- ordered Ga₀.₅Al₀.₅As₀.₅Sb₀.₅ (#156), +0.8% biaxial strain in the (0001) plane: DFT-PBE atomic volume 27.0 Å^3/atom
- CuPt-ordered Ga₀.₅Al₀.₅As, +3.6% uniaxial strain along [0001]: GW (G0W0 from PBE) calculated lowest direct bandgap 1.481 eV
- Cu₂WTi (#25): DFT (LDA) (remark: doubtful: it includes the strain energy of another functional's geometry) formation enthalpy 0.25 eV/atom
- Pt₃ZnCaO₈ (#160): DFT-PBEsol (remark: doubtful: it includes the strain energy of another functional's geometry) formation enthalpy -1.16 eV/atom
- ordered Hf₀.₆Zr₀.₄C (#166), +2% uniaxial strain along [0001]: PET-OMat-S (machine-learned potential) atomic volume 12.9 Å^3/atom
- high cristobalite (SiO₂), -2% biaxial strain in the (110) plane: DFT-PBE density 1.966 g/cm^3, mean nearest-neighbour distance 1.602 Å, distance from silicon to the closest atom in its first coordination shell 1.597 Å, maximum first-shell Si–neighbour separation r_max 1.610 Å, relative change in the (110) interplanar spacing 1.770 % [experiment: unstrained SiO2 (α-cristobalite (high-temperature form), Fd-3m): density = 2.22 g/cm³]
- Sn3Pb3C4Ge2 (P3m1): DFT-PBE DOS near EF (about ±0.4 eV) 0.216 states/eV per atom
- FeF2 (P42/mnm): AM05 (remark: not the ground state) DOS near EF (about ±0.2 eV) 0.800 states/eV per atom, spin polarisation in the vicinity of the Fermi level -100 %, maximum site-projected spin moment 3.660 Bohr magnetons [experiment: ordered moment = 4.05 μB (rutile, powder, for Fe, neutron diffraction)]
- beta-K2CO3 (C2/c), +1.5% uniaxial strain along [010]: HSE06@PBE calculated electronic band gap 5.89 eV
- ordered Hf₀.₅Ti₀.₅O₂ (#8), +2% biaxial strain in the (010) plane: DFT (r2SCAN) maximum first-shell O–neighbour separation r_max 2.387 Å, relative change in the (010) interplanar spacing -1.548 %
- Ti2Ga (P63/mmc): DFT (LDA) (remark: without LO-TO splitting) highest-frequency Γ mode without LO–TO splitting 308 1/cm
- Al₆CuPt₂ (#139), +1.5% biaxial strain in the (001) plane: DFT-PBE DOS near EF (about ±0.2 eV) 0.369 states/eV per atom, average in-plane stress (σxx + σyy)/2 (tensile > 0) 2.215 GPa
- ordered Ge₀.₂Si₀.₈C (#160): DFT (LDA) DOS near EF (about ±0.2 eV) 0.186 states/eV per atom
- GaMn₃N (#221): AM05 net magnetic moment μ 0.57 μB/atom
- Zn₆SSe₂Te₃ (#156): PET-OMat-S (machine-learned potential) lowest q = 0 optical phonon frequency ν_opt (minus sign if imaginary) 27.61 1/cm
- ordered Cd₀.₄Zn₀.₆S (#160), -2% biaxial strain in the (11-20) plane: PET-OMat-S+D3(BJ) (machine-learned potential) total energy per atom referenced to zero strain 5.953 meV atom⁻¹, average in-plane stress (σxx + σyy)/2 (tensile > 0) -2.132 GPa